Calculated properties

- Ga3AlBP5 (R3m), -1.5% uniaxial strain along [11-20]: r2SCAN E_strain 1.985 meV/atom, uniaxial stress (tension positive) -2.300 GPa
- Hg2MnZnS2Se2 (P1): HSE06 calculated bandgap energy 1.39 eV
- LaKO₂ (R3m): PET-OMat-S (machine-learned potential) average volume per atom 19.3 A^3/atom [measured: LaKO2 (R-3m): volume 18.49 Å³/atom (diffraction)]
- BiSF (P3m1): rVV10 average volume per atom 21.0 A^3/atom
- BaPbCdO2Cl2 (Cm): SevenNet-l3i5 (machine-learned potential) (remark: without LO-TO splitting) highest optical phonon frequency at Γ 500 1/cm
- Y2SeSCl2 (Pmm2): LDA (remark: doubtful: it includes the strain energy of another functional's geometry) excess enthalpy over a mechanical mixture of Pmmn YSCl and Pmmn YSeCl 9.735 meV/atom
- YInSc₂N₄ (R-3m): HSE06 calculated bandgap energy 1.72 eV
- 15R-SiC (R3m), -0.8% biaxial strain in the (11-20) plane: Tersoff (force field) average volume per atom 9.9 A^3/atom [measured: unstrained SiC (P3m1): volume 10.34 Å³/atom (diffraction)]
- SnLa₄P (P4/mmm): PET-MAD-S 1.6 (machine-learned potential) average volume per atom 32.7 A^3/atom
- TiAg₄Te₄ (I-42m), biaxial ε_∥ = -1.5%, (110) plane: r2SCAN average volume per atom 29.0 A^3/atom
- Ti₂Ba₃Te₆ (I4/mmm): MACE-MPA-0 (machine-learned potential) lowest q = 0 optical phonon frequency ν_opt (minus sign if imaginary) 21.95 1/cm
- SrAlGaS4 (I222): PBEsol E_f -1.33 eV per atom
- ordered Au₂Te₀.₅Se₂.₅ (I4/m): WC calculated bandgap energy 0.00 eV
- AgLaSe₂ (P2/m): r2SCAN CBM effective mass 0.73 m_e
- HgPbSTe (Pmm2): SOGGA hole effective mass (harmonic mean over directions) 0.744 m_e
- ZrRb₂ClI₃Br₂ (Cm), uniaxial strain ∥ [001]: +3%, transverse dimensions constant: vdW-DF3-opt2 E_strain 2.375 meV/atom, uniaxial stress (tension positive) 0.667 GPa